{"formula": "CH₄", "sg": "I4̄3m", "xc": "LDA", "remark": "doubtful: the pseudopotential, basis or grid may have caused an error", "cell volume per atom [Å^3/atom]": 7.5}
{"formula": "WSnCu₆Se₈", "sg": "F4̄3m", "xc": "HSE06", "calculated band gap [eV]": 1.12}
{"formula": "NaAgI6", "sg": "P-1", "case": "+0.75% biaxial strain in the (001) plane", "xc": "LC-ωPBE", "remark": "doubtful: it relaxed to a cell whose proportions differ from the given one's by over 8%", "cell volume per atom [Å^3/atom]": 48.7}
{"formula": "Cu₂BaO₂", "sg": "I4₁/amd", "measured": "volume 16.48 Å³/atom (diffraction)", "xc": "SevenNet-l3i5 (machine-learned potential)", "cell volume per atom [Å^3/atom]": 17.0}
{"formula": "Sc₂BeSiN₄", "sg": "I4̄2m", "xc": "PBEsol", "bulk modulus B_0 [GPa]": 164}
{"formula": "Bi₂SnAgTe₄", "sg": "P2/m", "case": "at 2 GPa", "xc": "PBEsol", "DOS near E_F (about ±0.2 eV) [states/eV per atom]": 0.560}
{"formula": "GaTi₄C₂O", "sg": "P6̄m2", "xc": "HSE06", "DOS near E_F (about ±0.2 eV) [states/eV per atom]": 0.277}
{"formula": "ZrMo₂Se₅Te", "sg": "P3m1", "xc": "HSE06", "calculated band gap [eV]": 0.00}
{"formula": "MoSiO₂", "sg": "P3m1", "xc": "rev-vdW-DF2", "DOS near E_F (about ±0.2 eV) [states/eV per atom]": 0.325, "⟨v_F⟩ [10⁵ m/s]": 5.543}
{"formula": "Sr3Zn4Si2", "sg": "C2/m", "case": "+0.75% biaxial strain in the (001) plane", "xc": "r2SCAN", "lattice parameter a [Å]": 11.80, "b-axis length [Å]": 4.346, "c [Å]": 8.743, "D_calc [g/cm³]": 4.380, "average nearest-neighbour interatomic distance [Å]": 2.752, "shortest Sr–neighbor distance in the first coordination shell [Å]": 3.283}
{"formula": "FeScLa₂O₆", "sg": "P6̄m2", "xc": "SevenNet-0 (machine-learned potential)", "cell volume per atom [Å^3/atom]": 18.4}
{"formula": "PoBiBr", "sg": "P3m1", "xc": "PET-MAD-S 1.6+D3(BJ) (machine-learned potential)", "ΔH_f [eV per atom]": -0.57}
{"formula": "Nb₃GeO₆", "sg": "P6₃22", "case": "+1.6% biaxial strain in the (0001) plane, other dimensions held", "xc": "LDA", "DOS near E_F (about ±0.4 eV) [states/eV per atom]": 0.427}
{"formula": "Al3N2As", "sg": "I-4m2", "xc": "PBEsol", "cell volume per atom [Å^3/atom]": 13.7}
{"formula": "MnCdS₂", "sg": "Cm", "case": "-0.5% biaxial strain in the (100) plane", "xc": "SCAN", "remark": "doubtful", "harmonic mean of the directional hole effective masses [m_e]": 0.665}
{"formula": "Zr₄Si₄Te₂SeS", "sg": "Aem2", "xc": "MACE-MPA-0 (machine-learned potential)", "remark": "doubtful: it relaxed to a cell whose proportions differ from the given one's by over 8%", "Hill shear modulus [GPa]": 46.21, "modulus of elasticity (Hill average) [GPa]": 113.6, "highest Γ-point phonon frequency of the simulation cell [1/cm]": 292.2, "ΔE vs. I4mm order [meV atom⁻¹]": -0.958, "ν_VRH": 0.230, "v_L (polycrystal) [km/s]": 4.856}
{"formula": "Hf₄B₂GeZn", "sg": "P6̄m2", "xc": "r2SCAN+SOC", "DOS near E_F (about ±0.2 eV) [states/eV per atom]": 0.542}
{"formula": "Hg₃PbSeTe₃", "sg": "Pmm2", "case": "on the lattice of PbCd3SeTe3", "xc": "HSE06", "calculated E_g^dir [eV]": 1.379}
{"formula": "CrVB₂", "sg": "C2/m", "xc": "r2SCAN", "DOS near E_F (about ±0.4 eV) [states/eV per atom]": 0.534}
{"formula": "SnMoSSe₃", "sg": "Cm", "xc": "MACE-MPA-0 (machine-learned potential)", "remark": "doubtful: it includes the strain energy of another functional's geometry", "ΔH_f [eV per atom]": -0.32}
{"formula": "BaRhBiO6", "sg": "P-31m", "xc": "r2SCAN", "ΔH_f [eV per atom]": -1.42}
{"formula": "In₂Pt₃", "sg": "P6₃/mmc", "case": "-3% uniaxial strain along [1-100], other dimensions held", "xc": "PBEsol", "ΔE vs. the undeformed cell [meV atom⁻¹]": 16.75, "tension-positive uniaxial stress [GPa]": -10.08}
{"formula": "CaCuO2", "sg": "Cmmm", "xc": "N12", "DOS near E_F (about ±0.2 eV) [states/eV per atom]": 0.276}
{"formula": "Li₂GeO₃", "sg": "Cc", "measured": "Li2GeO3 (Cmc21): volume 10.66 Å³/atom (diffraction)", "xc": "rigid-ion Morse (force field)", "cell volume per atom [Å^3/atom]": 10.9}